Computed values

CdH10K6Zn (I-42m), +2% (001) biaxial strain, out-of-plane dimension fixed; PET-OMat-S (machine-learned potential); total energy per atom referenced to zero strain: 1.503 meV/atom; average in-plane stress (σ_xx + σ_yy)/2 (tensile > 0): 0.614 GPa
Hf2Co3Zn (P-3m1); SevenNet-0 (machine-learned potential); lowest zone-center optical phonon frequency (negative if imaginary): 30.87 cm^-1
Ag (Im-3m), +1.2% uniaxial strain along [001]; MACE-MPA-0 (machine-learned potential); volume per atom: 18 A^3/atom [observed: unstrained Ag (Fm-3m): volume 17.05 Å³/atom (293 K, diffraction)]
BiI6KMg (P312), at a pressure of 3 GPa; SCAN0; calculated VBM–CBM gap: 4.2 eV